DFT-LDA run on AuBiF4 (Cmmm) (remark: doubtful: it relaxed to a cell whose proportions differ from the given one's by over 8%) finished: mean atomic volume = 17.5 Å³ per atom
PET-MAD-S 1.6 (machine-learned potential) run on orthorhombic ordered Si0.5Ge0.5 (Pmna, no. 53), -1% (001) biaxial strain finished: mean atomic volume = 21.2 Å³ per atom
Tersoff (force field) run on trigonal ordered Ge0.75Si0.25 (P3m1, no. 156), -0.75% (0001) biaxial strain finished: mean atomic volume = 21.7 Å³ per atom
PET-OMAD-S (machine-learned potential) run on ScGa3O6 (Cm) finished: mean atomic volume = 10.6 Å³ per atom
DFT-LDA run on ZrSe2 (P-3m1), -3% uniaxial strain along [11-20] finished: mean atomic volume = 23.5 Å³ per atom
vdW-DF-cx run on orthorhombic Ca3AsSb (Pmm2, no. 25), -1% (001) biaxial strain finished: mean atomic volume = 35.0 Å³ per atom
PET-OMat-S (machine-learned potential) run on trigonal ordered Ga0.5Al0.5N (P3m1, no. 156), ordering with P3m1 symmetry, 33% of pairs unlike finished: mean atomic volume = 11.2 Å³ per atom
DFT-LDA run on InAl2F9 (P4/mmm), at 6 GPa finished: mean atomic volume = 13.1 Å³ per atom
GGA-PBE run on orthorhombic InGaAlAs3 (Imm2, no. 44), +3% (100) biaxial strain finished: mean atomic volume = 26.6 Å³ per atom
PET-OMat-S (machine-learned potential) run on hexagonal Sc3V3N8 (P-6, no. 174) finished: mean atomic volume = 14.7 Å³ per atom
PW91 run on orthorhombic RbLaCuO3 (Imm2, no. 44), external pressure of 4 GPa finished: mean atomic volume = 15.3 Å³ per atom
GGA-PBEsol run on hexagonal TaRuCN (P-6, no. 174) finished: mean atomic volume = 11.0 Å³ per atom
GGA-PBE run on tetragonal ordered Mg0.5Zn0.5O (P4/mmm, no. 123), -1.5% (100) biaxial strain finished: mean atomic volume = 9.7 Å³ per atom
PBE+U run on Ag2MnSe2O8 (C2/c) finished: mean atomic volume = 14.9 Å³ per atom
r²SCAN run on B11 ZrAg (P4/nmm, no. 129), -0.5% (100) biaxial strain finished: mean atomic volume = 19.9 Å³ per atom; vs experiment: unstrained ZrAg (P4/nmm): volume = 19.85 Å³/atom (diffraction)
GGA-PBE run on orthorhombic Ta2WSi6 (C222, no. 21) finished: mean atomic volume = 14.4 Å³ per atom